When KTlBeBr4 (P2_1/m) is calculated with r²SCAN+rVV10 shifted to the HSE06 gap, the index of refraction at 589 nm approximately perpendicular to the bc-plane is 1.92, the refractive index along the b axis at 589 nm is 1.94 and the refractive index (589 nm, 5° from c) is 1.96. We ran r²SCAN+U shifted to the HSE06 gap on MgMn2V2O8 (Amm2) and found that its refractive index n along [100] at λ = 589 nm is 2.12, its refractive index along the b axis at 589 nm is 2.17 and its index of refraction along c at a wavelength of 589 nm is 2.22. We ran r²SCAN+rVV10 shifted to the HSE06 gap on zirconium tetrabromide (C2/c) and found that its refractive index at 589 nm approximately along c* is 2.11, its refractive index along the b axis at 589 nm is 2.14 and its refractive index n at 6° from [100] (λ = 589 nm) is 2.24. We ran r²SCAN+rVV10 shifted to the HSE06 gap on orthorhombic hydrogen chloride and found that its refractive index n along [100] at λ = 589 nm is 1.51, its refractive index along the b axis at 589 nm is 1.64 and its index of refraction along c at a wavelength of 589 nm is 1.66. We ran r²SCAN shifted to the HSE06 gap on zinc nitride fluoride (Pna2_1) and found that its refractive index n along [100] at λ = 589 nm is 1.84, its refractive index along the b axis at 589 nm is 1.84 and its index of refraction along c at a wavelength of 589 nm is 1.87. We ran r²SCAN+rVV10 shifted to the HSE06 gap on barium ditelluride (I4/mcm) and found that its no(589 nm) is 3.58 and its index of refraction along c at a wavelength of 589 nm is 2.66. As measured, BN (P63/mmc) has a refractive index of 1.5333 (single crystal, at 1000 nm, along c, imaging spectroscopic ellipsometry). As measured, BN (phase not stated) has a refractive index of 2.08 (in the basal plane, at 540-2400 GHz). When boron nitride (Fmm2) is calculated with r²SCAN+rVV10 shifted to the HSE06 gap, the refractive index n along [100] at λ = 589 nm is 2.09, the refractive index along the b axis at 589 nm is 1.69 and the index of refraction along c at a wavelength of 589 nm is 2.10. Experimentally, Ba6Ca6Mg(CO3)13 (benstonite, R-3) has a refractive index of 1.69 (at 589 nm, in the basal plane) and a refractive index of 1.523 (at 589 nm, along c). We ran r²SCAN shifted to the HSE06 gap on Ba6Ca6Mg(CO3)13 (R3) and found that its no(589 nm) is 1.72 and its index of refraction along c at a wavelength of 589 nm is 1.57.